First-principles data

Experimentally, C2H5N3OS (P21/c) has a volume of 10.41 Å³/atom (100 K, diffraction). We ran r2SCAN+rVV10 on monoclinic C2H5N3OS (space group P21/c, no. 14) and found that its volume is 10.1 Å³/atom.
When LaAu3F12 (space group R-3c) is calculated with r2SCAN shifted to the HSE06 gap, the refractive index at long wavelengths is 1.63, the electronic permittivity is 2.67, the refractive index at 589 nm is 1.66, the birefringence at long wavelengths is 0.146, the birefringence at 589 nm is 0.158 and the Abbe number is 41.
When C11H11N5O5 (space group P-1) is calculated with r2SCAN+rVV10, the nearest neighbours (C–C) is 1.38 Å.
We ran r2SCAN on orthorhombic Nb5Sn (space group Cmmm, no. 65) and found that its interband ε2 (0.5 eV) is 80, its interband ε2 (0.75 eV) is 62, its interband ε2 (1 eV) is 48, its interband ε2 (1.25 eV) is 40, its interband ε2 (1.5 eV) is 37 and its interband ε2 (2 eV) is 25.
We ran r2SCAN on orthorhombic LaCrAl4 (space group Pmma, no. 51) and found that its net moment is 0.46 μB/atom.
When Cs2Hg3Se4 (space group Ibam) is calculated with r2SCAN+rVV10, the mean electron mass is 0.24 m_e.
When tetragonal Rb3Ge2I7 (space group I4/mmm, no. 139) is calculated with r2SCAN+rVV10, the electrons per atom (filled shells, Rb 4p) is 6.0, the band centre from the valence band top (filled shells, Rb 4p) is -11.32 eV, the electrons per atom (filled shells, Ge 4s) is 1.9, the band centre from the valence band top (filled shells, Ge 4s) is -7.25 eV, the electrons per atom (filled shells, Ge 4p) is 2.0 and the electrons per atom (filled shells, I 5p) is 5.4.
We ran r2SCAN on monoclinic CuCrHfS4 (space group Cm, no. 8) and found that its energy of formation is -1.20 eV/atom.
When tetragonal NbPt2Be (space group P4/mmm, no. 123) is calculated with r2SCAN, the permittivity at 633 nm (ε1) is -0.34 and the permittivity at 633 nm (ε2) is 29.
When TlEu2Se3 (space group Immm) is calculated with r2SCAN+rVV10, the electrons per atom (filled shells, Tl 6s) is 1.8, the band centre from the Fermi level (filled shells, Tl 6s) is -4.52 eV, the electrons per atom (filled shells, Tl 6p) is 1.1, the electrons per atom (filled shells, Eu 5d) is 1.5, the electrons per atom (filled shells, Eu 4f) is 6.7 and the band centre from the Fermi level (filled shells, Eu 4f) is -0.35 eV.
When Nb2O5 (space group P212121) is calculated with r2SCAN, the distance to the next valence band is 0.00 eV.
We ran r2SCAN on hexagonal Mg2SbN (space group P63/mmc, no. 194) and found that its states at the Fermi level is 0.099 per eV per atom.
When CsY(SeO3)Cl2 (space group P21/c) is calculated with r2SCAN+rVV10, the volume is 24.6 Å³/atom.
When LaF3 (P-3c1) is measured, the volume is 13.74 Å³/atom (diffraction). When orthorhombic LaF3 (space group Pmmn, no. 59) is calculated with r2SCAN, the volume is 12.7 Å³/atom.
We ran r2SCAN on rhombohedral Na3Cr3SiSe8 (space group R-3m, no. 166) and found that its volume is 21.7 Å³/atom.
We ran r2SCAN+rVV10 on monoclinic Y4SnBiSe2 (space group P2/m, no. 10) and found that its plasma frequency is 3.55 eV, its rms Fermi velocity is 7.14 ×10⁵ m/s, its resistivity times mean free path is 28.0 ×10⁻¹⁶ Ω m², its lowest plasma frequency is 3.50 eV, its highest plasma frequency is 3.62 eV and its resistivity times mean free path along best axis is 26.8 ×10⁻¹⁶ Ω m².
We ran r2SCAN+rVV10 on orthorhombic RbFe2Te3 (space group Cmcm, no. 63) and found that its mean Bader basin volume (Rb) is 30.0 Å³, its mean Bader basin volume (Fe) is 14.3 Å³ and its mean Bader basin volume (Te) is 43.3 Å³.
We ran r2SCAN+U on monoclinic YbMnF5 (space group C2/c, no. 15) and found that its electron mass (normal to the bc plane) is 2.7 m_e.
We ran r2SCAN on trigonal SrCaMg2Sn2 (space group P-3m1, no. 164) and found that its elastic constant (C11) is 95.3 GPa, its elastic constant (C12) is 25.3 GPa, its elastic constant (C13) is 19.7 GPa, its elastic constant (C33) is 46.6 GPa, its elastic constant (C44) is 31.0 GPa and its elastic constant (C14) is 4.3 GPa.
When trigonal CsTlZrF6 (space group P312, no. 149) is calculated with r2SCAN shifted to the HSE06 gap, the refractive index at long wavelengths is 1.51, the electronic permittivity is 2.28, the refractive index at 589 nm is 1.53, the birefringence at long wavelengths is 0.025, the birefringence at 589 nm is 0.025 and the Abbe number is 46.
When triclinic C8H16F4O2Te (space group P-1, no. 2) is calculated with r2SCAN+rVV10, the mean electron mass is 11.00 m_e.
We ran r2SCAN+rVV10 on triclinic C14H14O2S2 (space group P-1, no. 2) and found that its quadrupole coupling size (S) is 45.4 MHz and its highest NQR line (S) is 24.2 MHz.
We ran r2SCAN on monoclinic CsVO(SO4)2 (space group P21/c, no. 14) and found that its bulk over shear modulus is 1.81, its longitudinal sound speed is 3.66 km/s, its transverse sound speed is 2.06 km/s, its mean sound speed is 2.30 km/s, its Debye temperature is 273 K and its minimum lattice thermal conductivity is 0.69 W/(m K).
We ran r2SCAN+rVV10 on monoclinic CuMnSnTe3 (space group P21/m, no. 11) and found that its states at Fermi level with spin-orbit coupling is 0.31 per eV per atom.
When trigonal Ta3TeI7 (space group P3m1, no. 156) is calculated with r2SCAN+rVV10, the electrons per atom (filled shells, Ta 5d) is 4.0, the band centre from the valence band top (filled shells, Ta 5d) is -2.23 eV, the electrons per atom (filled shells, Te 5s) is 1.8, the band centre from the valence band top (filled shells, Te 5s) is -11.01 eV, the electrons per atom (filled shells, Te 5p) is 4.1 and the band centre from the valence band top (filled shells, Te 5p) is -2.68 eV.
We ran r2SCAN on hexagonal Hf6CrAs2 (space group P-62m, no. 189) and found that its mean Bader basin volume (Hf) is 17.2 Å³, its mean Bader basin volume (Cr) is 20.0 Å³ and its mean Bader basin volume (As) is 24.5 Å³.
When triclinic C20H14CuN10O14S4 (space group P-1, no. 2) is calculated with r2SCAN+rVV10 shifted to the HSE06 gap, the calculated onset above band gap is 0.20 eV, the onset of direct absorption at 10 per μm is 3.34 eV, the direct absorption at 589 nm is 0.00 per μm and the efficiency of an ideal solar cell 0.5 μm thick by direct absorption is 5.9 %.
We ran r2SCAN on tetragonal ScPd6Cu (space group P4/mmm, no. 123) and found that its elastic constant (C11) is 202 GPa, its elastic constant (C12) is 148 GPa, its elastic constant (C13) is 148 GPa, its elastic constant (C33) is 208 GPa, its elastic constant (C44) is 81.3 GPa and its elastic constant (C66) is 77.8 GPa.
We ran r2SCAN on orthorhombic RbBa2BiO5 (space group Immm, no. 71) and found that its electron density of states mass is 0.91 m_e, its effective density of conduction states at 300 K is 2.2e+19 per cm³, its distance to the next conduction band is 2.63 eV, its hole mass is 3.8 m_e, its hole density of states mass is 6.0 m_e and its effective density of valence states at 300 K is 3.7e+20 per cm³.
We ran r2SCAN on 121Sb Mössbauer spectroscopy of tetragonal Rh4Cu3Sb (space group I4/mmm, no. 139) and found that its isomer shift against InSb (Sb) is 3.22 mm/s, its quadrupole coupling (Sb) is -0.83 mm/s, its field gradient Vzz (Sb) is 1.89 ×10²¹ V/m² and its field gradient's asymmetry (Sb) is 0.00.
When triclinic ZnP4O11 (space group P-1, no. 2) is calculated with r2SCAN, the electron density of states mass is 0.53 m_e, the effective density of conduction states at 300 K is 9.6e+18 per cm³, the distance to the next conduction band is 1.42 eV, the hole mass is 5.0 m_e, the hole density of states mass is 7.1 m_e and the effective density of valence states at 300 K is 4.7e+20 per cm³.
We ran r2SCAN on weberite-type La3TaO7 and found that its mean electron mass is 1.80 m_e.